Calculated properties

B1 C1 Ti1 (P63/mmc, no. 194) by PET-OMat-S (machine-learned potential) => shear modulus (Hill average) 149.9 GPa, Young's modulus (Hill average) 371.2 GPa, elastic constant C11 627.0 GPa, elastic constant C12 118.9 GPa, elastic constant C13 185.9 GPa, elastic constant C33 203.3 GPa
calcium cobalt oxide Ca2CoO3 (Immm, no. 71) by r²SCAN+rVV10 (remark: doubtful: the gap is so narrow that the bands may be crossed or inverted) => calculated band gap 0.03 eV
Sr-Ca-La-Ni compound SrCa2LaNi (P4/mmm, no. 123) by vdW-DF-cx => energy of formation -0.07 eV per atom
scandium iridium boride ScIr3B2 (P6/mmm, no. 191) by r²SCAN+SOC => density of states within about 0.2 eV of the Fermi level 0.278 states/eV per atom
hafnium palladium germanide HfPdGe (P63mc, no. 186) by DFT-PBEsol => resistivity at 300 K 55.7 μΩ cm
Ag2 Ge1 Hg1 Te4 (I-4, no. 82), (001) plane strained biaxially by -1.5% by DFT-r2SCAN => lowest optical phonon at the zone centre (negative if imaginary) 20.30 cm⁻¹
magnesium telluride MgTe (P-3m1, no. 164) by r²SCAN+D3(BJ) => volume 32.8 Å³ per atom [expt.: MgTe (P63mc): volume 32.42 Å³/atom (diffraction)]
Ca-Cu compound CaCu2 (Imma, no. 74) by MACE-MPA-0 (machine-learned potential) => shear modulus (Hill average) 23.39 GPa, Young's modulus (Hill average) 60.73 GPa, Poisson's ratio (Hill average) 0.298, longitudinal speed of sound in a polycrystal 4.080 km/s, transverse speed of sound in a polycrystal 2.187 km/s, elastic Debye temperature 272.9 K
magnesium cadmium zinc sulfide Mg2CdZn2S5 (I-4m2, no. 119), biaxially strained by +3% in the (001) plane, cell otherwise fixed by DFT-r2SCAN => static permittivity 8.5
Ge1 Li2 Se2 Te2 Zn1 (P1, no. 1) by DFT-r2SCAN => lowest optical phonon at the zone centre (negative if imaginary) 54.73 cm⁻¹
Pt-Ag-Cu compound PtAgCu3 (R3m, no. 160) by DFT-PBEsol => density of states within about 0.2 eV of the Fermi level 0.330 states/eV per atom, shear modulus (Hill average) 65.57 GPa, Young's modulus (Hill average) 175.1 GPa, elastic constant C11 313.0 GPa, elastic constant C12 127.8 GPa, elastic constant C13 110.6 GPa
Sr-Cu-Zn-Ga compound SrCuZn2Ga (Imm2, no. 44) by HSE12+SOC => calculated band gap 0.00 eV
ruthenium boride RuB (P-6m2, no. 187), (10-10) plane strained biaxially by -2% by WC => density of states within about 0.2 eV of the Fermi level 0.301 states/eV per atom, mean Fermi velocity 6.344 10⁵ m/s
zinc-blende MgSe by WC => calculated smallest direct gap 2.495 eV [expt.: band gap 4.05 eV (zinc blende, 300 K)]
Al1 As1 Ga3 Sb3 (Pmm2, no. 25), biaxially strained by +2.4% in the (100) plane, cell otherwise fixed by SCAN0 => calculated band gap 1.16 eV
Ca-Zr-Pt-Sn compound CaZrPt2Sn (I-4m2, no. 119) by DFT-PBEsol => density of states within about 0.2 eV of the Fermi level 0.604 states/eV per atom, shear modulus (Hill average) 28.74 GPa, Young's modulus (Hill average) 79.69 GPa, elastic constant C11 133.9 GPa, elastic constant C12 100.3 GPa, elastic constant C13 101.4 GPa